Within DFT-PBEsol, TiWO5 in Pmn21, no. 31 (under +3.6% shear between [100] and [001]) is found to have a computed band gap of 0.80 eV.
Within HSE06@PBE, CdI2-type MgBr2 is found to have a computed band gap of 5.54 eV. As measured, it has a band gap of 8.2 eV.
Al5GaN6 in P4/mmm, no. 123 (same cell size and shape as Al5InN6) was studied in DFT-PBEsol, where its computed band gap equals 2.12 eV.
half-Heusler HfNiSn (uniaxial ε_[111] = -4.5%, ε_⊥ = 0) was studied in optB88-vdW, where its computed band gap equals 0.17 eV. When HfNiSn (half-Heusler, F-43m) is measured, the band gap is 0.22 eV (approximate, undoped).
Within DFT-PBEsol, Au3Sb4Sn2 in P-3m1, no. 164 is found to have a computed band gap of 0.00 eV.
Within hybrid DFT (HSE06), cubic GeTe (remark: doubtful: the step to a band edge, which was taken from another method's bands, may not hold here) is found to have a computed band gap of 0.58 eV. As measured, GeTe (R3m) has an optical gap of 0.5 eV.
wurtzite SiC (initial structure: wurtzite) was studied in hybrid DFT (HSE06), where its computed band gap equals 3.20 eV. In experiments on it, the band gap is 3.2 eV (2H).
MgZnSi2N4 in Pc, no. 7 (+1.2% uniaxial strain parallel to [010]) was studied in hybrid DFT (HSE06), where its computed band gap equals 4.94 eV.
Within hybrid DFT (HSE06), zinc-blende GaSb in F-43m is found to have a computed band gap of 0.26 eV. In experiments on it, the band gap is 0.67 eV.
SiSn in Pmma, no. 51 (-1.2% isotropic strain within the (100) plane) was studied in PBE+SOC, where its computed band gap equals 0.00 eV.
Eu2PtAu in Fm-3m, no. 225 was studied in DFT-PBE, where its computed band gap equals 0.00 eV.
GeSiO4 in Cc, no. 9 (-0.8% isotropic strain within the (001) plane) was studied in DFT (r2SCAN), where its computed band gap equals 4.78 eV.
Within HSE06@PBE, In6P5As in Cm, no. 8 (+1% uniaxial strain parallel to [001]) is found to have a computed band gap of 1.14 eV.
Within GFN1-xTB (tight binding), NbW2ReS8 in Pmm2 (-0.8% uniaxial strain along [001]) (remark: doubtful: it relaxed to a cell whose proportions differ from the given one's by over 8%) is found to have a computed band gap of 0.69 eV.
HfSSe in P3m1, no. 156 ((0001) plane strained biaxially by +1%, remaining dimensions unchanged) was studied in MS2, where its computed band gap equals 0.88 eV.
Within PBE+D4, In5GaP6 in P3m1, no. 156 (+1.5% uniaxial strain parallel to [0001]) is found to have a computed band gap of 0.46 eV.